Simulation summary

With PBE0@PBE, we obtain for Ga3AlN4 [P3m1] (-0.8% uniaxial strain along [0001]) a calculated smallest direct gap of 4.392 eV. When Ga3AlN4 (alloy, P63mc) is measured, the band gap is 3.95 eV (film, 106 nm, 300 K, spectroscopic ellipsometry).